Calculated properties

[SevenNet-0 (machine-learned potential)] MgB₂TiO₆ (space group R-3), biaxially strained by +1.6% in the (11-20) plane: V/N = 9.6 Å^3/atom
[HSE06@PBE] chalcopyrite zinc silicon diarsenide, biaxially strained by -1% in the (100) plane: calculated lowest direct bandgap = 1.656 eV [experimental value: unstrained ZnSiAs2 (chalcopyrite, I-42d): smallest direct gap 2.12 eV (300 K, A transition, pseudodirect material)]
[GFN1-xTB (tight binding)] In₄NPAs₂ (space group R3m): V/N = 24.6 Å^3/atom
[PBE+U] K₂Mn₃O₄ (space group C2/c): net spin moment = 0.00 μ_B/atom
[LDA] zinc-blende GaN (space group F-43m): B0 = 198 GPa [experimental value: GaN (4-coordinated): bulk modulus 189 GPa]
[GGA-PBEsol] C15 ScCo₂: calculated band gap = 0.00 eV [experimental value: band gap 0 eV (MgCu2 type, a metal, no gap)]
[GGA-PBE] SnGeO₄ (space group P2₁/c), biaxially strained by +1.5% in the (100) plane: maximum distance from Ge to its first-shell neighbors = 2.022 Å, perpendicular strain ε⊥ along the (100) normal = -0.989 %
[GGA-PBEsol] B2 CoFe: length of lattice vector a = 2.800 Å, density = 8.681 g cm⁻³, nearest-neighbor distance averaged over all atoms = 2.425 Å [experimental value: a = 2.857 Å (diffraction), density 8.23 g/cm³ (wairauite, calculated from X-ray cell)]
[r²SCAN] Cd2Sb2O7 (space group Fd-3m), on the lattice of Cd2Os2O7: calculated lowest direct bandgap = 1.476 eV
[GGA-PBEsol] antiperovskite Ca₃SnO, (001)-plane biaxial strain: +1.5%, cell clamped out of plane: elastic strain energy = 4.312 meV atom⁻¹, mean in-plane stress σ∥ (positive = tensile) = 2.074 GPa
[LDA] Cd₄S₂SeTe (space group P4mm): formation enthalpy = -0.43 eV/atom
[LDA] Si₂CO₆ (space group C222) (remark: doubtful): hole effective mass (harmonic mean over directions) = 2.326 m_e